Calculated properties

formula & space group & case & theory & calculated band-gap energy [eV] & experimental value \\
\hline
In₄Al₃GaS₄Se₄ & Pm & - & HSE06+D3(BJ) & 1.9 & - \\
InBr & Cmcm & 2D sheet, 2-layer slab & vdW-DF2 & 2.3 & InBr (Cmcm): band gap 2.13 eV (an indirect exciton gap, at 2 K, by wavelength-modulated absorption, on a single crystal) \\
IrInBi & F4̄3m & (110) face, 11.4 Å thick film & LDA & 0.0 & - \\
ReVS₃Te & Pmn2₁ & 2D sheet, 2-layer slab & SCAN & 0.0 & - \\